Calculated properties

* Al2Sc2InYN6 (Cm), under +3% shear between [001] and [010]: PBEsol (remark: without LO-TO splitting) highest-frequency Γ mode without LO–TO splitting 666 cm-1
* ZnCN2 (R-3m): rVV10 volume 11.0 A^3/atom [observed: ZnCN2 (I-42d): volume 13.16 Å³/atom (293 K, diffraction)]